| formula | space group | system | functional | remark | result | measured |
|---|---|---|---|---|---|---|
| SiC | P3m1 | sodium substituting for silicon (Na_Si) (site 3 of 5), 1/35 substitution | DFT-PBEsol | doubtful | calculated widest gap near the Fermi level 0.848 eV | undoped SiC (3C): band gap 2.3 eV (indirect; same value listed for 0 K and room temperature) |
| CrBO4 | I-4 | - | DFT-PBEsol | - | calculated widest gap near the Fermi level 1.787 eV; calculated gap between filled and empty levels 0.043 eV | - |
| Ca2Cr2O5 | Cm | - | HISS | not the ground state | calculated widest gap near the Fermi level 3.130 eV; calculated gap between filled and empty levels 3.130 eV; largest spin moment on one atom 2.565 μB | - |
| YHBrI | P63mc | - | DFT (LDA) | - | calculated widest gap near the Fermi level 2.927 eV; calculated gap between filled and empty levels 2.927 eV | - |
| TlBr2I | P63/mmc | sulfur substituting for iodine (S_I), 1/8 substitution | DFT (r2SCAN) | - | calculated widest gap near the Fermi level 1.357 eV; calculated gap between filled and empty levels 0.000 eV | - |
| Ga2O3 | Ia-3 | - | DFT-PBEsol | - | calculated widest gap near the Fermi level 2.479 eV; calculated gap between filled and empty levels 2.479 eV | Ga2O3 (γ, defect spinel): band gap 5.0 eV |
| stannite Ag2CdGeSe4 | I-42m | Hg substituting for Ag, 1 in 8 | hybrid DFT (HSE06) | - | calculated widest gap near the Fermi level 0.585 eV; calculated gap between filled and empty levels 0.000 eV | - |
| FeOBr | P2/c | neutral O interstitial, 24-atom cell | hybrid DFT (HSE06) | - | calculated widest gap near the Fermi level 2.647 eV; calculated gap between filled and empty levels 2.647 eV; net spin moment of the cell 0.000 μB; largest spin moment on one atom 4.050 μB | - |
| chalcopyrite MgSiP2 | - | - | hybrid DFT (HSE06) | - | calculated widest gap near the Fermi level 2.005 eV; calculated gap between filled and empty levels 2.005 eV | band gap 2.03 eV (chalcopyrite) |
| Sn8GeSi7 | P-4 | neutral native silicon interstitial (Si_i), supercell size: 32 atoms | r2SCAN50 | - | calculated widest gap near the Fermi level 1.790 eV; calculated gap between filled and empty levels 1.790 eV | - |
| wolframite-type ScNbO4 | P2/c | - | HISS | - | calculated widest gap near the Fermi level 6.094 eV; calculated gap between filled and empty levels 6.094 eV | band gap 4.8 eV (monoclinic wolframite-type, powder, UV-vis diffuse reflectance) |
| HfTiGe2O8 | Cm | - | hybrid DFT (HSE06) | - | calculated widest gap near the Fermi level 4.604 eV; calculated gap between filled and empty levels 4.604 eV | - |
| Hg3Zn3S2Se4 | P3m1 | gallium substituting for zinc (Ga_Zn) (site 2 of 3), 1/12 substitution | hybrid DFT (HSE06) | - | calculated widest gap near the Fermi level 0.446 eV; calculated gap between filled and empty levels 0.000 eV | - |
| Cs4HClBr2 | P2/m | iodine substituting for bromine (I_Br) (site 2 of 2), 1/8 substitution | DFT (LDA) | - | calculated widest gap near the Fermi level 3.003 eV; calculated gap between filled and empty levels 3.003 eV | - |
| K2HfH6 | P-62m | Cs substituting for K, 1 in 12 | DD-r2SCANH | - | calculated widest gap near the Fermi level 6.044 eV; calculated gap between filled and empty levels 6.044 eV | - |
| Y3CuGeS7 | P63 | As substituting for S (site 3 of 3), 1 in 14 | HISS | - | calculated widest gap near the Fermi level 1.413 eV; calculated gap between filled and empty levels 1.018 eV; net spin moment of the cell 1 μB; largest spin moment on one atom 0.313 μB | undoped Y3CuGeS7 (hexagonal, P63): band gap 2.12 eV (approximate) |
| BaLa2Te4 | Cmcm | neutral hydrogen interstitial (H_i), supercell size: 28 atoms | DFT (r2SCAN) | - | calculated widest gap near the Fermi level 0.664 eV; calculated gap between filled and empty levels 0.000 eV | - |
| In6Ga2PtO8 | Fm-3m | - | HISS | - | calculated widest gap near the Fermi level 2.133 eV; calculated gap between filled and empty levels 2.133 eV | - |
| BaAgF5 | P-1 | - | DFT (r2SCAN) | - | calculated widest gap near the Fermi level 4.815 eV; calculated gap between filled and empty levels 1.638 eV | - |
| CdZnTe2 | P3m1 | neutral tellurium-on-zinc antisite defect (Te_Zn), supercell size: 36 atoms | hybrid DFT (HSE06) | - | calculated widest gap near the Fermi level 1.439 eV; calculated gap between filled and empty levels 1.439 eV | - |
| HgZn2Se3 | Cc | cadmium substituting for mercury (Cd_Hg), 1/6 substitution | DD-r2SCANH | - | calculated widest gap near the Fermi level 1.726 eV; calculated gap between filled and empty levels 1.726 eV | - |
| BaCrP2O7 | P-1 | neutral oxygen vacancy (V_O) (site 6 of 7), supercell size: 44 atoms | HSE12s | - | calculated widest gap near the Fermi level 4.813 eV; calculated gap between filled and empty levels 4.813 eV; net spin moment of the cell 16 μB; largest spin moment on one atom 3.394 μB | - |
| GaAl2N3 | P4/nmm | phosphorus substituting for nitrogen (P_N) (next to 5 Al and 1 Ga), 1/24 substitution | evGW@r2SCAN | - | calculated widest gap near the Fermi level 2.872 eV; calculated gap between filled and empty levels 2.872 eV | GaAl2N3 (alloy, P63mc): band gap 4.87 eV (film, optical transmittance and reflectance) |
| SrCaNI | P-6m2 | neutral strontium vacancy (V_Sr), supercell size: 32 atoms | DFT (r2SCAN) | - | calculated widest gap near the Fermi level 1.943 eV; calculated gap between filled and empty levels 0.075 eV | - |